Computed values

Calculations on ScYAl2O6 in P-3m1 with DFT-HSE06 yield a calculated electronic band gap of 5.7 eV.
With DFT-PBEsol, we obtain for GaAlO3 in Cm (at 3 GPa) a calculated lowest direct band-gap energy E_dir of 3.432 eV. When GaAlO3 (alloy, R-3c) is measured, the band gap is 6.45 eV (film, XPS energy-loss onset).
Calculations on a nanosheet of ZrSnS4 with HSE06@PBE yield an ionization potential (IP) of 7.2 eV.
Calculations on AgCuTa2O6 in R32 with DFT-PBE yield a volume of 12 Å³/atom.
Calculations on Sn2GeSiO8 in I-4 (+0.8% biaxial strain in the (110) plane) with DFT-PBEsol (remark: doubtful) yield a directional harmonic mean hole mass ⟨1/m_h*⟩⁻¹ of 8.653 m₀.
Calculations on Sc4InGaN6 in Cm with DFT-PBEsol yield a volume of 11 Å³/atom.
Calculations on Ag3Cu3Sn2 in Pm with DFT-PBEsol yield a unit-cell parameter a of 4.850 angstrom, a unit-cell parameter b of 4.489 angstrom, a unit-cell parameter c of 5.906 angstrom, a density ρ of 9.706 g/cc, an average nearest-neighbor distance of 2.725 angstrom and a ∠(a, c) of the conventional cell of 90.20 °.
With PBE0@PBE, we obtain for ordered Sn0.25Ge0.25Si0.5O2 in Immm (+2% uniaxial strain along [100], other dimensions held) a calculated lowest direct band-gap energy E_dir of 4.931 eV.
With DFT (LDA), we obtain for OsPb in P2_13 a lowest Γ-point phonon frequency excluding acoustic modes (imaginary reported as negative) of 36.10 1/cm.
Calculations on K2SrH2I2 in P4/mmm (at 4 GPa) with r²SCAN+D3(BJ) yield a volume of 29 Å³/atom.
Calculations on a nanosheet of CuInS2 (copper indium disulfide) with HSEsol yield a calculated electronic band gap of 2.3 eV.
With r²SCAN+D3(BJ)-ATM, we obtain for LiSiNO in Pca21 (-3.6% uniaxial strain along [010], other dimensions held) a calculated lowest direct band-gap energy E_dir of 6.734 eV.
With DFT (LDA), we obtain for Ru2RhNi in P2/m (at 5 GPa) a calculated electronic band gap of 0.0 eV.
With DFT-PBE, we obtain for ordered Hf0.5Ti0.5O2 in P2_1 a volume of 11 Å³/atom.
Calculations on ordered Ta0.5Nb0.5As0.5P0.5 in Pmm2 (+1.6% uniaxial strain along [010], other dimensions held) with DFT-PBEsol yield an average nearest-neighbor distance of 2.551 angstrom, a d_min(P–first shell) of 2.519 angstrom and a longest P–X distance (X = first-shell neighbor) of 2.565 angstrom.
Calculations on cubic cadmium(II) telluride with DFT-PBE (remark: doubtful) yield a one-third of the trace of the high-frequency dielectric tensor of 9.639 and a n_avg (long-wavelength limit, mean over directions) of 3.105. When it is measured, the electronic permittivity is 7.21 and the refractive index is 2.67 (at 2000 nm).
With EAM (force field), we obtain for fct CoPt a volume of 13 Å³/atom. As measured, it has a volume of 13.34 Å³/atom (diffraction).
With PET-OMAD-S (machine-learned potential), we obtain for MoZrN2 in P-6m2 a formation enthalpy of -1.1 eV per atom.
Calculations on Fe2RuNi2 in R-3m with DFT-PBEsol yield a calculated electronic band gap of 0.0 eV.
With PET-OMat-S (machine-learned potential), we obtain for AuPd2Ge in Fm-3m a volume of 16 Å³/atom.
With DFT (LDA), we obtain for cubic perovskite KSnI3 in Pm-3m (at 8 GPa) (remark: doubtful: the k-mesh, or the interpolation on it, may be too coarse) a lowest Γ-point phonon frequency excluding acoustic modes (imaginary reported as negative) of -49.44 1/cm.
Calculations on RuCo4Si10 in Immm (+1.5% biaxial strain in the (001) plane) with DFT (LDA) yield a N(E) within ~0.4 eV of E_F of 0.431 states/eV per atom.
Calculations on zinc-blende ZnS in F-43m with revPBE (remark: doubtful: it includes the strain energy of another functional's geometry) yield a formation enthalpy of -0.8 eV per atom. Experiment gives it a formation enthalpy of -205.98 kJ/mol, or -1.0674 eV/atom (sphalerite, 298.15 K).
Calculations on ordered AlP0.25As0.5Sb0.25 in Pmm2 (+3% biaxial strain in the (001) plane, other dimensions held) with DFT-PBEsol yield an E_strain of 19.37 meV per atom and an avg. in-plane stress (+ = tension) of 4.147 GPa.